DFT results

With DFT-PBEsol, we obtain for the (001) cubic potassium fluoride KF surface (space group Fm3̄m, no. 225) (5.3 Å slab) a calculated min. direct gap of 5.168 eV. Experimentally, bulk KF (Fm-3m) has a band gap of 11.0 eV. Calculations on the (112̄0) wurtzite ZnTe surface (6.5 Å slab) with DFT-HSE06 yield a calculated min. direct gap of 3.008 eV. Measurements on ZnTe (P63mc) find an optical gap of 3.13 eV (nanostructure, 1.5 nm, (11-20) face, UV-Vis absorption). Calculations on the (101̄0) wurtzite BN surface (8.8 Å slab) with PW91 yield an EA of 2.63 eV. As measured, BN (cubic, F-43m) has an electron affinity of -0.3 eV. With DFT-PBE, we obtain for a neutral nitrogen monovacancy (VN) (site 3 of 4) in rhombohedral Ge₂SiN₄ (space group R3m, no. 160) (28-atom host supercell) a mean radial shift ⟨Δr⟩ of the defect's first neighbours (negative if inward) of 0.011 Å and a displacement d_max of the most displaced host atom of 0.033 Å. Calculations on an atomically thin sheet of SnSiS₂Te₂ with DFT-PBE yield a cell parameter a of 3.566 Å, a lattice constant b of 6.772 Å, a ⟨d_NN⟩ of 2.515 Å, a thickness excluding van der Waals radii of 3.195 Å and a mean bond length at the Te site for 3-fold coordination of 2.849 Å. With DFT-PBEsol, we obtain for the (110) β-SrSi₂ surface (space group I4₁/amd, no. 141) (4.7 Å slab) a density of states within about 0.2 eV of the Fermi energy of 0.348 states/eV per atom. Calculations on the (110) tetragonal Pb₅SSe₄ surface (space group I4/mmm, no. 139) (6.1 Å slab) with PW91 yield an ionization potential (IP) of 4.40 eV. With SevenNet-0 (machine-learned potential), we obtain for tetragonal LaYP₂O₈ (space group I4̄m2, no. 119) a formation energy from the elements of -3.05 eV per atom. Calculations on a neutral aluminum monovacancy (VAl) in normal spinel MgAl₂O₄ (28 atoms per supercell, pure elements as reference) with DFT (LDA) yield an E_form of 12.98 eV. Calculations on a neutral oxygen monovacancy (VO) (2-fold site) in cubic indium manganese oxide In₂Mn₂O₇ (space group Fd3̄m, no. 227) (44-atom host supercell) with revTPSS (remark: doubtful: the moment doesn't fit the electron count, so bands are partly filled on this k-mesh) yield a total magnetization of the cell of 25.89 μ_B and a maximum local spin moment of 3.503 μ_B. With DFT-PBEsol, we obtain for the (010) surface of MgCd2Zn2Te5 (space group Imm2) (4.5 Å film) an EA of 3.36 eV. Calculations on the (010) monoclinic HfO₂ surface (space group P2₁/c, no. 14) (10.3 Å slab) with DFT-PBE yield an ionization potential (IP) of 3.64 eV. With HSE06@PBE, we obtain for the (11-20) surface of MgCd2Te3 (space group P3m1) (9.3 Å film) an EA of 3.59 eV. Calculations on the (111) cubic W surface (space group Im3̄m, no. 229) (10.1 Å slab) with DFT-PBE yield an E_vac − E_F of 4.22 eV. When the (111) surface of W (Im-3m) is measured, the work function is 4.39 eV (single crystal, (111) face, Nichols data set). With SevenNet-0 (machine-learned potential), we obtain for C substituting for N (next to 3 Al and 3 Sc) in ScInAlN3 (space group P3m1) (1 in 12) a substitutional energy of 2.19 eV. Calculations on cubic intermetallic Y₄In₃Cu (space group Im3̄m, no. 229) with DFT-PBEsol yield a density of states within about 0.4 eV of the Fermi energy of 0.730 states/eV per atom, a Hill shear modulus of 31.71 GPa, an E_Hill of 82.34 GPa, an enthalpy of mixing ΔH_mix from the Pm3̄m end members YCu and YIn of 38.96 meV/atom, a Poisson's ratio (Voigt–Reuss–Hill average) of 0.298 and a polycrystalline P-wave velocity of 4.126 km s⁻¹. Calculations on rhombohedral scandium indium oxide ScInO₃ (space group R32, no. 155) with DFT-PBEsol yield a cell parameter a of 5.408 Å, a c-axis lattice parameter of 14.47 Å, a crystallographic density D_x of 5.649 g/cm³, a ⟨d_NN⟩ of 2.096 Å and a mean bond length at the In site for 6-fold coordination of 2.196 Å. Calculations on the (112̄0) rhombohedral indium gallium sulfide InGaS₃ surface (space group R3c, no. 161) (12.7 Å slab) with DFT-r2SCAN (remark: doubtful: the cells may differ in a second way, such as a distortion that only some of them made, so their differences needn't come from the stated change) yield a γ_surf of 0.12 J/m2. Calculations on carbon-site phosphorus (PC) (site 1 of 3) in a sheet of PbSi₃C₃Sn (x_P = 16.7%) with vdW-DF (remark: doubtful) yield an E_vac − E_F of 3.95 eV. Calculations on a (010)-oriented film of titanium gallium silicide Ti₂GaSi (thickness ≈ 10 Å, indices referred to the ordered cell, Cd substituted for the outermost Ga) with DFT-PBE yield a density of states within about 0.2 eV of the Fermi energy of 0.885 states/eV per atom, a spin polarisation in the vicinity of the Fermi level of -7.17 % and a maximum local spin moment of 0.671 μ_B. Calculations on the (100) tetragonal LaGeSn surface (space group I4̄m2, no. 119) (6.5 Å slab) with DFT-r2SCAN yield a density of states within about 0.2 eV of the Fermi energy of 0.502 states/eV per atom. Calculations on the (112̄0) rhombohedral InAlPAs surface (space group R3m, no. 160) (8.2 Å slab) with HSE06@PBE yield a calculated min. direct gap of 2.076 eV. Calculations on the (112̄0) rhombohedral PbSnSeTe surface (space group R3m, no. 160) (8.9 Å slab) with DFT-PBE yield a γ_surf of 0.20 J/m2. Calculations on 1T-HfTe₂ (space group P3̄m1, no. 164) with revTPSS yield a density of states within about 0.4 eV of the Fermi energy of 0.252 states/eV per atom. With EAM (force field), we obtain for hexagonal intermetallic WAl₅ (space group P6₃22, no. 182) a mean atomic volume of 16.9 Å^3/atom. Calculations on a sheet of Pt4Se3S5 with DFT-PBEsol yield a formation energy from the elements of -0.39 eV per atom. With DFT (LDA), we obtain for the (112̄0) trigonal intermetallic NiCuAl₃ surface (space group P3m1, no. 156) (6.1 Å slab) (remark: doubtful: it includes the strain energy of another functional's geometry) a γ_surf of 1.68 J/m2. Calculations on the (100) monoclinic lead cadmium telluride Pb₃Cd₂Te₅ surface (space group C2/m, no. 12) (6.4 Å slab) with DFT-PBEsol yield a ⟨d_NN⟩ of 2.870 Å, a film thickness t from the outermost nuclear positions of 5.305 Å and a separation of the closest pair of atoms of 2.695 Å. With DFT-PBEsol, we obtain for Cl substituting for N in rock-salt TiN (space group Fm-3m) (1 in 16) a substitutional energy of 4.01 eV. With revPBE+D3, we obtain for the (0001) β-Si₃N₄ surface (space group P6₃/m, no. 176) (4.4 Å slab) an ionization potential (IP) of 5.76 eV. Calculations on the (001) monoclinic Hg₂As₃I surface (space group C2/c, no. 15) (16.6 Å slab) with DFT-PBEsol (remark: doubtful: it includes the strain energy of another functional's geometry) yield a γ_surf of 0.53 J/m2. Calculations on an atomically thin sheet of monoclinic niobium tungsten selenide NbWSe₄ (space group C2/m, no. 12) (2L) with PBE+D3(BJ) yield a calculated band gap of 0.00 eV.